Calculated properties

Within r2SCAN, CrCoB (Pnma) is found to have a net spin moment of 0.00 Bohr magnetons per atom. Within r2SCAN, intermetallic BaAg (Pnma, #62) is found to have a net spin moment of 0.00 Bohr magnetons per atom. intermetallic Fe2Ni3 (C2/m, #12) was studied in r2SCAN, where its net spin moment equals 1.59 Bohr magnetons per atom. Experiment gives Fe0.4Ni0.6 (alloy, Fm-3m) a saturation moment per atom of 1.5 μB (magnetisation). gamma-bismuth triborate was studied in r2SCAN+rVV10, where its net spin moment equals 0.00 Bohr magnetons per atom. NaPd3AsP5 (C2/c, #15) was studied in PBEsol, where its net spin moment equals 0.00 Bohr magnetons per atom. Within r2SCAN, intermetallic Hf2W3Al (R-3m, #166) is found to have a net spin moment of 0.00 Bohr magnetons per atom. NaZr2Ta4Bi2 (I4/mmm) was studied in r2SCAN, where its net spin moment equals 0.00 Bohr magnetons per atom. Within r2SCAN+U, the calcium manganese chromium oxide CaMnCrO4 (Pc, #7) is found to have a net spin moment of 0.00 Bohr magnetons per atom. Within HSEsol, Mg15ZnGe16Sb31P (P1, #1) is found to have a net spin moment of 0.00 Bohr magnetons per atom. Cd2Sb3I (C2/c, #15) was studied in r2SCAN+rVV10, where its net spin moment equals 0.00 Bohr magnetons per atom. Within r2SCAN+rVV10, CdInAsTe (Pmn21, #31) is found to have a net spin moment of 0.00 Bohr magnetons per atom. Within r2SCAN, the silver iridium oxide AgIrO3 (Pn-3, #201) is found to have a net spin moment of 0.05 Bohr magnetons per atom.